{"compound": "orthorhombic Ag₂O₃", "space_group": "Fdd2", "system": "uniaxial strain ∥ [001]: -1%", "method": "PBE", "hole mass (harmonic mean over directions) [m_e]": 3.112}
{"compound": "SnC", "space_group": "R3m", "system": "+1.5% biaxial strain in the (0001) plane, other dimensions held", "method": "r2SCAN", "hole mass (harmonic mean over directions) [m_e]": 0.154}
{"compound": "tetragonal ZrHf₃O₈", "space_group": "I-42m", "system": "uniaxial strain ∥ [001]: -1%", "method": "PBEsol", "mean electron effective mass [m_e]": 0.78}
{"compound": "La2Y2Lu2O9", "space_group": "P3m1", "system": "+1.2% uniaxial strain along [0001]", "method": "HSEsol", "theoretical band gap [eV]": 5.07}
{"compound": "rhombohedral NiCo₃Ge₄", "space_group": "R3", "system": "biaxial ε∥ = +0.8%, (0001) plane", "method": "PBEsol", "strain normal to the (0001) plane [%]": -0.604}
{"compound": "monoclinic TiSiO₄", "space_group": "C2", "method": "optB88-vdW", "theoretical band gap [eV]": 3.50}
{"compound": "CoPt2NiSi2", "space_group": "R3m", "system": "at 6 GPa", "method": "SCAN", "density of states within about 0.2 eV of the Fermi level [states/eV per atom]": 0.573}
{"compound": "Bi₂Te₃", "system": "two-dimensional crystal, under an in-plane biaxial strain of -1%", "method": "PET-OMat-S+D3(BJ) (machine-learned potential)", "energy relative to the unstrained cell [meV/atom]": 1.237, "mean in-plane stress, positive in tension [N/m]": -0.613}
{"compound": "trigonal HgSe", "space_group": "P3₂21", "experiment": "HgSe (F-43m): volume 27.98 Å³/atom (diffraction)", "method": "PBE", "volume [Å³/atom]": 30.1}
{"compound": "monoclinic Al₂LaNaAs₂", "space_group": "Pm", "method": "PET-OMAD-S (machine-learned potential)", "shear modulus (Hill average) [GPa]": 18.72, "Young's modulus (Hill average) [GPa]": 49.20, "Poisson's ratio (Hill average)": 0.314, "longitudinal speed of sound in a polycrystal [km/s]": 4.035, "transverse speed of sound in a polycrystal [km/s]": 2.100, "elastic Debye temperature [K]": 243.1}
{"compound": "WMoAl10", "space_group": "P312", "system": "+2% biaxial strain in the (10-10) plane", "method": "PBE", "volume [Å³/atom]": 15.9}
{"compound": "hexagonal FeBC", "space_group": "P6₃mc", "system": "biaxial ε∥ = -1%, (11-20) plane", "method": "PBE", "strain normal to the (11-20) plane [%]": 0.240}
{"compound": "tetragonal InKTe₂", "space_group": "I4/mcm", "method": "HSE06+D3(BJ)", "theoretical band gap [eV]": 1.78}
{"compound": "tetragonal Mg₄SiGe", "space_group": "P4/mmm", "system": "uniaxial strain ∥ [100]: +1.5%", "method": "PBE", "volume [Å³/atom]": 21.9}
{"compound": "monoclinic PtZrSe₄", "space_group": "P2/m", "system": "2 GPa", "method": "r²SCAN+D3(BJ)", "volume [Å³/atom]": 22.2}
{"compound": "orthorhombic Nb₂TaCs₃O₉", "space_group": "Cmmm", "method": "PBE", "theoretical smallest direct gap [eV]": 1.505}
{"compound": "La2ScAlO6", "space_group": "R-3", "system": "+0.8% biaxial strain in the (0001) plane", "method": "PBE", "strain normal to the (0001) plane [%]": -0.502}
{"compound": "wurtzite InSb", "space_group": "P63mc", "system": "+2% biaxial strain in the (0001) plane, other dimensions held", "method": "r2SCAN", "mean distance to the nearest neighbour [Å]": 2.870, "shortest distance from Sb to its first shell of neighbours [Å]": 2.870, "longest distance from Sb to its first shell of neighbours [Å]": 2.880}
{"compound": "monoclinic PtPdGeSi", "space_group": "Pm", "system": "-3.6% strain along [001], no Poisson relaxation", "method": "PBE", "theoretical band gap [eV]": 0.00}
{"compound": "cubic CaF₂", "space_group": "Fm-3m", "experiment": "Poisson's ratio 0.28 (fluorite), longitudinal speed of sound 6.655 km/s (fluorite, 298 K, Hill average of single-crystal constants, pulse ultrasonic), transverse speed of sound 3.66 km/s (fluorite, polycrystal), Debye temperature 470 K (fluorite)", "method": "PBE", "Poisson's ratio (Hill average)": 0.289, "longitudinal speed of sound in a polycrystal [km/s]": 6.446, "transverse speed of sound in a polycrystal [km/s]": 3.510, "elastic Debye temperature [K]": 484.4}
{"compound": "orthorhombic AlGa₂SbAs₂", "space_group": "Imm2", "method": "PBEsol", "remark": "without LO-TO splitting", "highest zone-center phonon frequency [cm-1]": 355}
{"compound": "In2SeS", "space_group": "R3m", "system": "+2.25% biaxial strain in the (0001) plane", "method": "PET-OMAD-S+D3(BJ) (machine-learned potential)", "energy relative to the unstrained cell [meV/atom]": 7.297, "mean in-plane stress, positive in tension [GPa]": 1.828}
{"compound": "Y2GeSiO7", "space_group": "Cm", "method": "HSE06@PBE", "theoretical smallest direct gap [eV]": 6.159}
{"compound": "As₄P₃Br₃", "system": "two-dimensional crystal, uniaxial ε = -1.2% along the shortest lattice translation", "method": "PBE", "remark": "doubtful", "ionization energy [eV]": 5.40}